Cd3Sn2Se2Te3 (C2/m) by r2SCAN meta-GGA -> lowest zone-centre optic mode frequency (negative when imaginary) -34.45 cm^-1
Ru3RhCo6 (P3m1), +3% uniaxial strain along [1-100] by SevenNet-l3i5 (machine-learned potential) -> mean atomic volume 12.6 A^3/atom
MnNi3Pd (I4mm) by r2SCAN meta-GGA (remark: doubtful) -> mean atomic volume 12.2 A^3/atom
orthorhombic tridymite (SiO$_2$) (C222$_1$, #20) by HSE06 hybrid DFT (remark: doubtful) -> hole effective mass (harmonic mean over directions) 2.154 mₑ
Sc$_2$CuAlO$_5$ (P3m1, #156) by DFT-LDA (remark: doubtful: it includes the strain energy of another functional's geometry) -> formation energy from the elements -2.96 eV atom⁻¹
KHf$_3$O$_2$ (Immm, #71) by SevenNet-0 (machine-learned potential) (remark: doubtful: it relaxed to a cell whose proportions differ from the given one's by over 8%) -> mean atomic volume 16.4 A^3/atom
Sr$_2$MgTe$_3$ (P-3m1, #164), ordered P3m1 structure with 17% unlike-atom pairs by DFT (PBEsol) -> ΔE relative to the P-3m1 ordered structure (33% unlike pairs) 3.837 meV per atom
ordered Ta$_{0.5}$Nb$_{0.5}$As (P3m1, #156) by PET-MAD-S 1.6 (machine-learned potential) -> formation energy from the elements 0.04 eV atom⁻¹
Bi (I4/mmm) by PET-MAD-S 1.6 (machine-learned potential) -> c$_{44}$ 20.13 GPa, isotropic Poisson ratio (VRH) 0.409, polycrystalline longitudinal sound velocity 2.518 km s⁻¹, isotropic aggregate V$_S$ 0.988 km s⁻¹, θ$_D$ from elastic constants 106.2 K [measured: Bi (R-3m): Poisson's ratio = 0.33 (293 K, isotropic solid), longitudinal speed of sound = 2.18 km/s (polycrystal, 293 K), transverse speed of sound = 1.1 km/s (293 K, isotropic solid), Debye temperature = 120 K (approximate value)]
Zr$_2$Au$_2$C (R-3m, #166), keeping the Ti$_2$Au$_2$C lattice by vdW-DF-cx -> density of states N(E) averaged over approximately E$_F$ ± 0.2 eV 0.340 states/eV per atom
AgGaSnSe$_4$ (Imma, #74) by DFT (PBEsol) -> mean atomic volume 23.9 A^3/atom
Ba$_2$ScAl$_3$O$_8$ (P3, #143) by MACE-MPA-0 (machine-learned potential) (remark: without LO-TO splitting) -> highest phonon wavenumber at q = 0 (without LO–TO splitting) 931 cm^-1
RuNi$_4$ (Immm, #71) by PBEsol+DMFT -> computed electronic band gap 0.00 eV
Nb$_3$Co$_2$NiSi$_3$ (P3m1, #156) by MACE-MPA-0 (machine-learned potential) -> bulk modulus K 154 GPa
LaAu4Zn3 (P4/mmm) by DFT (PBEsol) -> mean atomic volume 19.2 A^3/atom
V$_3$WSi$_2$C$_6$ (P3m1, #156), keeping the Nb$_3$WSi$_2$C$_6$ lattice by HSE06 hybrid DFT -> density of states N(E) averaged over approximately E$_F$ ± 0.4 eV 0.335 states/eV per atom
AuAl$_3$In$_2$Se$_8$ (P-4, #81), keeping the AgAl$_3$In$_2$Se$_8$ lattice by evGW0@r²SCAN -> strong optical absorption onset E$_{onset}$ at 10 μm⁻¹ 3.242 eV, reflectivity at 589 nm 22.54 %, optical constant n at 589 nm 2.795, imaginary refractive index (589 nm) 0.177, optical constant n at 193 nm 2.568, imaginary refractive index (193 nm) 1.584
ordered LaPd$_2$Ga$_{0.5}$Al$_{1.5}$ (P-4m2, #115) by PET-OMat-S (machine-learned potential) -> mean atomic volume 20.0 A^3/atom
PtCu (Cmmm, #65) by PET-OMat-S (machine-learned potential) -> mean atomic volume 13.8 A^3/atom
RbPrCdSe$_3$ (Cmcm, #63) by HISS -> highest spin magnetic moment among all atomic sites 1.992 Bohr magnetons
Aurivillius-phase BaBi$_2$Nb$_2$O$_9$ by HSE06+D3(BJ) -> strong optical absorption onset E$_{onset}$ at 10 μm⁻¹ 4.387 eV, reflectivity at 589 nm 16.99 %, optical constant n at 589 nm 2.402, imaginary refractive index (589 nm) 0.000, optical constant n at 193 nm 2.679, imaginary refractive index (193 nm) 1.857
Sr$_2$Au$_6$Pb (Fm-3m, #225) by DFT (PBEsol) -> density of states N(E) averaged over approximately E$_F$ ± 0.2 eV 0.314 states/eV per atom
Zr6FeCd5 (Immm) by SevenNet-l3i5 (machine-learned potential) -> lowest zone-centre optic mode frequency (negative when imaginary) -38.31 cm^-1
NaAlGeSe$_4$ (I-4, #82) by PET-OMAD-S (machine-learned potential) (remark: without LO-TO splitting) -> highest phonon wavenumber at q = 0 (without LO–TO splitting) 371 cm^-1
HfTiFe$_3$As$_2$ (R3m, #160) by RPA@r²SCAN -> formation energy from the elements -0.45 eV atom⁻¹
V3CoNi3Si5 (R3m) by BEEF-vdW -> density of states N(E) averaged over approximately E$_F$ ± 0.4 eV 0.523 states/eV per atom, spin polarization near E$_F$ 0.38 %, highest spin magnetic moment among all atomic sites 0.625 Bohr magnetons
Ti$_2$CrCoPt$_2$Al$_2$ (F222, #22) by DFT (PBEsol) -> ρ 9.924 g cm⁻³, ⟨d$_{NN}$⟩ 2.554 Å, lattice constant a 8.421 Å, unit-cell parameter b 8.509 Å, length of lattice vector c 12.16 Å
LiFeI$_4$ (P2/m, #10), opposite spins on successive (001) layers by vdW-DF-cx (remark: doubtful: a label or description may not fit the structure that was computed) -> net spin moment 0.00 μB/atom
LiHg$_2$GaTe$_4$ (I-42m, #121) by HSE06 hybrid DFT -> computed direct band gap 1.195 eV
NiWAs$_2$ (P6$_3$/mmc, #194) by PBEsol+DMFT -> maximum PM-phase persistent d-shell moment 0.033 Bohr magnetons, largest instantaneous d-shell magnetic moment 0.990 Bohr magnetons, quasiparticle mass enhancement 1.116
CO$_2$ (Pbcn, #60) by vdW-DF2 -> mean atomic volume 14.7 A^3/atom [measured: CO2 (Pa-3): volume = 14.82 Å³/atom (150 K, diffraction)]
Ga$_3$BN$_2$Sb$_2$ (Pm, #6) by DFT (PBEsol) -> ρ 6.179 g cm⁻³, ⟨d$_{NN}$⟩ 2.034 Å, lattice constant a 5.121 Å, unit-cell parameter b 2.818 Å, length of lattice vector c 9.183 Å, conventional-cell β 94.49 deg